Q: What does DFT (r2SCAN) give for orthorhombic YFeCo in Imma, no. 74?
A: The largest local moment is 2.71 μ_B, the saturation magnetisation μ_0M_s is 0.75 T, the absolute DOS spin polarization at E<sub>F</sub> is 40 % and the energy of the lowest non-ferromagnetic order relative to the ferromagnetic state is 113 meV per magnetic atom.

Q: What does DFT (r2SCAN) give for orthorhombic Cs<sub>2</sub>AgF<sub>4</sub> in Cmce, no. 64 (remark: the magnetic order is undecided)?
A: The largest local moment is 0.56 μ_B, the saturation magnetisation μ_0M_s is 0.08 T and the energy of the lowest non-ferromagnetic order relative to the ferromagnetic state is 0.0 meV per magnetic atom.
As measured, Cs2AgF4 (Cmce) has a saturation moment per atom of 0.1286 μB (saturation magnetization).